Simulation summary

Within r2SCAN+rVV10, Sr2NI in R-3m is found to have a volume of 26.6 Å³/atom. Experimentally, it has a volume of 26.69 Å³/atom (150 K, diffraction). Within r2SCAN meta-GGA, DyCd2 in P6/mmm is found to have a plasma energy of 5.4 eV, a root mean square Fermi speed of 0.64 ×10⁶ m/s, a coupling weighted logarithmic mean phonon energy of 7.0 meV, a coupling weighted root mean square phonon energy of 8.5 meV, a lambda times mean square phonon energy of 48 meV² and a phonon energy below which half of lambda lies of 6.3 meV.